compound; symmetry; lab value; theory; result
Ca5(BO3)3F; Cm; a = 8.129, b = 16.051, c = 3.539 Å (diffraction structure determination, on the paper's own axes); B3LYP; "unit cell dimension a 8.183 Å; unit cell dimension b 16.208 Å; lattice parameter c 3.566 Å; angle between the a and c axes 100.78 °"
β-Ga2O3; C2/m; a = 12.219, b = 3.04, c = 5.805 Å (monoclinic beta, ceramic, powder XRD, on the paper's own axes); r2SCAN0; "unit cell dimension a 12.168 Å; unit cell dimension b 3.017 Å; lattice parameter c 5.770 Å; angle between the a and c axes 103.87 °"
LuCoC2; Amm2; a = 3.423, b = 4.489, c = 5.992 Å (orthorhombic CeNiC2-type, 298 K, Amm2 setting, single crystal XRD, on the paper's own axes); revPBE; "unit cell dimension a 3.483 Å; unit cell dimension b 4.494 Å; lattice parameter c 5.970 Å"
A15 niobium-germanium; Pm3̄n; a = 5.166 Å (β-W); DFT (r2SCAN); unit cell dimension a 5.144 Å